{"compound": "MnCuO2", "space_group": "Cmcm, orthorhombic", "method": "r2SCAN+U", "bulk modulus K [GPa]": 129, "expt.": "MnCuO2 (monoclinic distorted delafossite, C2/m): bulk modulus 116 GPa (powder, synchrotron XRD in diamond anvil cell)"}
{"compound": "SiB3", "space_group": "Imma, orthorhombic", "system": "Al atom occupying a Si lattice site (Al_{Si})", "method": "the study of a defect (r2SCAN, against HSE06's band edges)", "defect formation enthalpy at mid-gap E_F under the growth conditions most favourable to the defect [eV]": 1.28}
{"compound": "Ti2ScN2 (01-15) surface", "space_group": "R-3m, rhombohedral", "method": "r2SCAN meta-GGA", "work function Φ [eV]": 3.45}
{"compound": "MoSi2N4", "space_group": "R3m, rhombohedral", "method": "r2SCAN+rVV10", "average volume per atom [Å³ per atom]": 10.3}
{"compound": "LuBi3O6", "space_group": "R-3", "method": "DD-r2SCANH with spin-orbit coupling", "smallest vertical gap relative to the band gap E_g, both from DD-r2SCANH [eV]": 0.11}
{"compound": "Hg2Ag2SiSe3S2", "space_group": "Cc, monoclinic", "method": "r2SCAN meta-GGA", "net magnetic moment μ [μB/atom]": 0.00}
{"compound": "PbPd2Mg", "space_group": "I4/mmm, tetragonal", "method": "r2SCAN meta-GGA", "ΔH_f [eV per atom]": -0.46}
{"compound": "rocksaline WMgN2", "method": "r2SCAN meta-GGA", "ΔH_f [eV per atom]": -1.07}
{"compound": "MgAuScO3", "space_group": "R-3m", "method": "HSE06 hybrid DFT", "theoretical E_g [eV]": 3.10}
{"compound": "CuBaLiTe2 (013) surface", "space_group": "Fddd, orthorhombic", "method": "r2SCAN meta-GGA", "IP [eV]": 4.01}
{"compound": "TbS3H3 (10-10) surface", "space_group": "P63/m, hexagonal", "method": "r2SCAN meta-GGA", "surface energy per unit area [J m⁻²]": 0.10}
{"compound": "Al2La8Ba2Sb2O3", "space_group": "P4/mmm, tetragonal", "method": "r2SCAN+rVV10", "specific surface energy of the easiest face in its most favourable termination [J m⁻²]": 0.47, "work function Φ for the most stable facet and termination [eV]": 1.92}
{"compound": "Ni2TiSi2O8", "space_group": "C2/m", "method": "r2SCAN+U", "maximum magnetic moment on an individual atom [Bohr magnetons]": 1.70, "magnetisation μ_0M [T]": 0.00, "ferromagnetic stabilization energy relative to the lowest competing magnetic order [meV per magnetic atom]": -7}
{"compound": "AlGaCu", "space_group": "R-3m, rhombohedral", "method": "r2SCAN meta-GGA", "ΔH_f [eV per atom]": -0.15}
{"compound": "Ga6Pt6IrNa4 (411) surface", "space_group": "Im-3m, cubic", "method": "r2SCAN meta-GGA", "surface energy per unit area [J m⁻²]": 1.03}
{"compound": "HfBa2S5", "space_group": "P2, monoclinic", "method": "r2SCAN meta-GGA", "Wulff-averaged surface energy [J m⁻²]": 0.21, "area fraction of the dominant facet family in the Wulff shape [%]": 71, "flatness of the Wulff polyhedron": 3.98}
{"compound": "NbRaO3 (110) surface", "space_group": "Pm-3m, cubic", "method": "r2SCAN+rVV10", "surface energy per unit area [J m⁻²]": 1.69}
{"compound": "GaZnGeN3", "space_group": "Cc, monoclinic", "method": "HSE06 hybrid DFT", "theoretical smallest valence-to-conduction band separation at the same k-point [eV]": 3.22, "theoretical energy gap including spin-orbit interaction [eV]": 3.22, "ρ_calc [g/cm^3]": 6.07, "E_hull (compound itself excluded from the hull) [meV/atom]": 11, "expt.": "GaZnGeN3 (alloy, P63mc): band gap 3.03 eV (diffuse reflectance)"}
{"compound": "As7Cl3", "space_group": "P-3, trigonal", "method": "r2SCAN+rVV10", "average volume per atom [Å³ per atom]": 26.9}
{"compound": "orthorhombic YLaO3", "method": "PBEsol, at the ground state's structure", "estimated E_C − E_5d(Ce³⁺) [eV]": 0.55}
{"compound": "Mg23Y6H", "space_group": "Fm-3m, cubic", "method": "r2SCAN meta-GGA", "ΔH_f [eV per atom]": -0.09}
{"compound": "CdY2Se4", "space_group": "Imma, orthorhombic", "method": "r2SCAN+rVV10", "theoretical E_g [eV]": 1.52}
{"compound": "SrBaCs2Si2Te6 (001) surface", "space_group": "C2, monoclinic", "method": "r2SCAN meta-GGA", "remark": "may be polar", "surface energy per unit area [J m⁻²]": 0.55}
{"compound": "Nb8SnCa7F48", "space_group": "Cm, monoclinic", "method": "r2SCAN meta-GGA", "remark": "the magnetic order is undecided", "net magnetic moment μ [μB/atom]": 0.12}